compound  symmetry  case  functional  remark  result  observed
Pb₄SSeTe₂  C2/m  (010) surface, 6.6 Å thick  r²SCAN  doubtful: it includes the strain energy of another functional's geometry  surface formation energy 0.5 J/m^2  -
scandium vanadium boride (ScVB₂)  Pmn2₁  (100) surface, 7.6 Å thick  GGA-PBEsol  -  surface formation energy 2.7 J/m^2  -
beta-NaFeO2-type MgSiN₂  -  (100) surface, 5.3 Å thick  PBEsol+D3  -  theoretical band gap 2.5 eV  bulk MgSiN2 (Pna21): band gap = 5.6 eV (X-ray emission and absorption)
Pt3S2Se4  C2/m  -  r2SCAN+rVV10  -  density of states N(E) averaged over approximately E_F ± 0.4 eV 0.123 states/eV per atom  -
SnGe₃Si₂N₈  Pm  neutral Sn antisite on the Si site (SnSi) (site 2 of 2), 42-atom simulation cell, with respect to the elemental phases  PET-OMat-S (machine-learned potential)  -  defect formation enthalpy ΔH_f 3.7 eV  -
bronze-phase TiO₂  -  (100) surface, 11.8 Å thick  Buckingham (force field)  -  surface formation energy 1.2 J/m^2  TiO2 (rutile, P42/mnm): mean surface energy = 2.2 J/m² (anhydrous surface)
GeSi₃  P2/m  P on the Si site (PSi) (next to 1 Ge and 3 Si), on 1 of 24 sublattice sites  r²SCAN  -  theoretical largest E_g near the Fermi energy 0.631 eV; theoretical energy gap between occupied and unoccupied states 0.000 eV  -
Ge₃Si₃N₈  Imm2  Sb on the Si site (SbSi) (6-fold site), on 1 of 6 sublattice sites  GGA-PBEsol  doubtful: it includes the strain energy of another functional's geometry  substitution energy 5.7 eV  -
GeBiSbTe₄  -  sheet  HSEsol  doubtful  E_vac − E_VBM 4.8 eV  -
TiSiN2O  Cc  -  GW (G₀W₀@PBE)  -  theoretical band gap 4.3 eV  -
TaMoN2  P3  neutral Ta vacancy (6-fold site), 36-atom cell  r²SCAN  -  mean outward displacement of first-shell atoms from the defect site 0.069 angstrom; maximum host-atom displacement 0.110 angstrom  -
magnesium calcium oxide (MgCaO₂)  R-3m  In on the Ca site (InCa), on 1 of 7 sublattice sites  GGA-PBEsol  -  a-axis length 3.188 angstrom; c-axis length 15.73 angstrom; average distance from the impurity site to the 6 nearest atoms 2.379 angstrom; relative change in mean atomic volume 0.964 %  -
indium sulfide (InS)  P6₃/mmc  sheet, 2-layer  HSE06@PBE  -  theoretical band gap 2.1 eV  bulk InS (Pnnm): band gap = 1.9 eV (single crystal, 300 K, optical measurements)
Hf2ZrS3Se3  P3m1  neutral Zr-on-Hf antisite (site 1 of 2), 36-atom cell, from the pure elements  r2SCAN+D3(BJ)  -  defect formation enthalpy ΔH_f 0.0 eV  -
MgGeO₃ ilmenite  -  (10-11) surface, 8.2 Å thick  GGA-PBE  -  theoretical band gap 2.0 eV  bulk MgGeO3 (Pbca): optical gap = 5.68 eV (polycrystal, 295 K, diffuse reflectance)
In2SeS  Pm  As substituting for S (site 2 of 2), 1 in 8  r2SCAN+D3(BJ)  -  a-axis length 6.888 angstrom; b-axis lattice constant 3.979 angstrom; c-axis length 8.531 angstrom; average distance from the impurity site to the 3 nearest atoms 2.590 angstrom; relative change in mean atomic volume 0.067 %  -